Calculated properties

[PBEsol] ordered PbS0.75Te0.25 [C2/m], +0.75% uniaxial deformation along [100] (remark: doubtful): directionally averaged hole effective mass (harmonic mean) = 0.119 m₀
[ωB97X] PdGeS3 [C2/m]: energy at which optical absorption first reaches 10 per micrometre = 7.721 eV, 589 nm reflectivity = 12.99 %, index of refraction at 589 nm = 2.127, optical extinction coefficient at a wavelength of 589 nm = 0.000, index of refraction at 193 nm = 2.522, optical extinction coefficient at a wavelength of 193 nm = 0.000
[PBEsol] CuNi4Rh5 [P4/mmm]: ΔH_f = 0.1 eV atom⁻¹
[PET-OMat-S (machine-learned potential)] Mo2Ir3Co3 [Pm], +1.5% uniaxial strain along [100]: energy difference ΔE with respect to the unstrained lattice = 3.320 meV per atom, uniaxial tensile stress (negative in compression) = 5.168 GPa
[PBE0] C6H10Br2N2Pt [P2_1/c], at p = 4 GPa: calculated energy gap = 4.3 eV
[r²SCAN] MoPd2 [Cmcm]: lattice constant a = 8.275 Å, lattice parameter b = 4.835 Å, lattice constant c = 4.467 Å, ρ = 11.47 g/cc, mean distance to the closest neighbouring atom = 2.740 Å
[r²SCAN] In4AlN3As2 [Cm], -1% uniaxial strain along [010]: volume per atom = 18 A^3/atom
[PBEsol] MoN2Ta3 [P-3m1], ordered P-3m1 structure with 25% unlike-atom pairs: D(E) averaged from about 0.4 eV below to about 0.4 eV above E_F = 0.520 states/eV per atom, arithmetic mean of the Voigt and Reuss shear moduli = 111.6 GPa, aggregate Young's modulus Y (VRH) = 296.4 GPa, highest Γ-point phonon frequency of the simulation cell = 568.7 cm^-1, ΔE relative to the P3m1 configuration = 1.253 meV per atom, Voigt-Reuss-Hill Poisson ratio ν_VRH = 0.327
[PBEsol] IPdSr2 [P2_1/m]: volume per atom = 32 A^3/atom
[vdW-DF2] MgRh2S4 [Fd-3m]: average electron effective mass = 0.39 m₀
[PBEsol] RbRhS2 [R3m] (remark: doubtful): average high-frequency dielectric constant = 10.08, polarization-averaged long-wavelength refractive index = 3.175
[PBEsol] CoNi7 [Fm-3m], ε_biax = -1.5% in the (001) plane, all other strains zero: net magnetic moment μ = 0.7 Bohr magnetons per atom
[LDA] ordered Hg0.75Zn0.25S0.5Se0.5 [P3m1], +0.5% uniaxial deformation along [1-100]: energy difference ΔE with respect to the unstrained lattice = 0.069 meV per atom, uniaxial tensile stress (negative in compression) = 0.213 GPa
[HSE06] Br2HTl [I4/mcm], sheared by +1.5% between the [110] and [001] axes: mean distance to the closest neighbouring atom = 2.145 Å, shortest Tl nearest-neighbour distance = 3.485 Å, maximum first-shell bond length around thallium = 3.533 Å
[SevenNet-l3i5 (machine-learned potential)] NO3Sc4 [Pm-3m] (remark: without LO-TO splitting): highest Γ-point phonon frequency = 496 cm^-1
[LDA] PbTe2Zn [R3m], -1% (0001) biaxial strain: directionally averaged hole effective mass (harmonic mean) = 0.272 m₀, energy difference ΔE with respect to the unstrained lattice = 1.191 meV per atom, ⟨σ_∥⟩ (tension positive) = -0.597 GPa
[r²SCAN] H2O4U [Cmce], +3% (100) biaxial strain (remark: doubtful): directionally averaged hole effective mass (harmonic mean) = 2.075 m₀
[optB86b-vdW] C4SiTiW2 [P3m1]: ΔH_f = 0.2 eV atom⁻¹
[PBE0] α-Li3N: calculated minimum direct band gap = 2.891 eV
[SOGGA11] C20H14P2O2 [P-1]: calculated minimum direct band gap = 1.502 eV
[PBEsol] Ca2NiGa3Al4 [P-4m2]: D(E) averaged from about 0.2 eV below to about 0.2 eV above E_F = 0.368 states/eV per atom
[HSE06] RbK2Cu3As2 [R-3m]: ΔH_f = -0.4 eV atom⁻¹
[PBEsol] CoNi2Cu3Al6 [Pm], +1.5% biaxial strain in the (001) plane: D(E) averaged from about 0.4 eV below to about 0.4 eV above E_F = 0.323 states/eV per atom, maximum spin magnetic moment on a single atom = 0.080 Bohr magnetons, energy difference ΔE with respect to the unstrained lattice = 3.592 meV per atom, ⟨σ_∥⟩ (tension positive) = 3.196 GPa, near-E_F spin polarization = -2.19 %
[r²SCAN] AgSbTl2 [Amm2], at p = 0.5 GPa: maximum first-shell bond length around antimony = 3.291 Å, relative change in volume ΔV/V_0 = -1.671 %
[optB88-vdW] W3InO9 [P6mm] (remark: doubtful: it includes the strain energy of another functional's geometry): ΔH_f = -2.3 eV atom⁻¹
[HSE06] HgPb3S4 [P-43m]: ΔH_f = -0.3 eV atom⁻¹
[PET-MAD-S 1.6 (machine-learned potential)] body-centered cubic Mo, -2.25% (111) biaxial strain: energy difference ΔE with respect to the unstrained lattice = 16.23 meV per atom, ⟨σ_∥⟩ (tension positive) = -7.117 GPa
[rVV10] SeSnTeZn [P3m1]: elastic stiffness constant C44 = 6.99 GPa, Voigt-Reuss-Hill Poisson ratio ν_VRH = 0.323
[PET-OMat-S (machine-learned potential)] Au2CuPbTe4 [I-42m]: ΔH_f = -0.1 eV atom⁻¹
[HSE06+D3] B4CCl6O [R3m], at p = 1 GPa: volume per atom = 21 A^3/atom; vs measured: B4CCl6O (R3m) at ambient pressure: volume 22.69 Å³/atom (292 K, diffraction)
[HSE06] Co6TaW [Pmm2]: net magnetic moment μ = 0.8 Bohr magnetons per atom
[PET-MAD-S 1.6 (machine-learned potential)] TaW4MoN6 [P3m1] (remark: without LO-TO splitting): highest Γ-point phonon frequency = 783 cm^-1